| Formula | Space group | Case | Theory | Remark | Result | observed |
|---|---|---|---|---|---|---|
| B1 CaSe | - | - | PBE | - | formation energy from the elements -2.0 eV/atom | formation enthalpy -368.2 kJ/mol (single crystal, 298 K) |
| CuFeSe₂ | P4̄2m, tetragonal | under biaxial strain of +1.5% in the (001) plane | PBEsol | - | computed band gap 0.0 eV | - |
| TaNbCo₃Ga | P6̄m2, hexagonal | uniaxial strain ∥ [0001]: -2.4% | PET-OMat-S (machine-learned potential) | - | ΔE vs. the undeformed cell 6.049 meV/atom; longitudinal stress in uniaxial tension (+) or compression (−) -6.169 GPa | - |
| ZrVMn | Imma, orthorhombic | - | PBE | - | formation energy from the elements -0.2 eV/atom | - |
| SnSi₄C₅ | P3m1, trigonal | (0001)-plane biaxial strain: +1.5%, cell clamped out of plane | r2SCAN | - | computed minimum direct band gap 2.850 eV | - |
| SeI₂ | P4₂/mnm, tetragonal | - | rev-vdW-DF2 | - | effective mass of electrons 0.42 m_e | - |
| laitakarite (Bi4Se3) | R-3m | +2% biaxial strain in the (11-20) plane | PET-OMat-S+D3(BJ) (machine-learned potential) | - | ΔE vs. the undeformed cell 4.452 meV/atom; average of the two in-plane principal stresses (tension taken as positive) 1.204 GPa | - |
| CdBr₂ | P3̄m1, trigonal | - | SevenNet-l3i5+D3(BJ) (machine-learned potential) | - | volume 29 Å3/atom | - |
| TaIrSi₂ | Pmc2₁, orthorhombic | - | TPSS | - | formation energy from the elements -0.3 eV/atom | - |
| TiPdGe | P4/nmm, tetragonal | - | LDA | doubtful: it includes the strain energy of another functional's geometry | formation energy from the elements -0.5 eV/atom | - |
| CuPt-ordered InGaAs₂ | - | under biaxial strain of -1.5% in the (0001) plane | HSE06 | - | computed minimum direct band gap 0.560 eV | unstrained Ga0.5In0.5As (alloy, F-43m): band gap 0.81 eV |
| E-phase TiNiSi | - | under biaxial strain of -1% in the (001) plane | PBE | - | volume 13 Å3/atom | unstrained TiNiSi (Pnma): volume 13.19 Å³/atom (diffraction) |
| SiO2 | C2/c | -0.75% biaxial strain in the (001) plane | PBEsol | - | ΔE vs. the undeformed cell 0.410 meV/atom; average of the two in-plane principal stresses (tension taken as positive) -0.650 GPa | - |
| cubic CdTe | - | uniaxial strain ∥ [111]: +0.5% | PBEsol | doubtful | static k value 12 | unstrained CdTe (zincblende, F-43m): static permittivity 10.2 (300 K) |
| rock-salt MgO | - | under biaxial strain of +2.4% in the (001) plane | LDA | - | effective mass of electrons 0.34 m_e | - |
| SnMoSe₄ | P6̄m2, hexagonal | under biaxial strain of -2% in the (0001) plane | rev-vdW-DF2 | - | cell parameter a 3.451 Å; unit cell dimension c 13.09 Å; ρ 6.522 g/cc; mean distance to the closest neighbouring atom 2.648 Å; minimum first-shell distance around Sn 2.723 Å; maximum first-shell Sn–neighbour separation r_max 2.723 Å | - |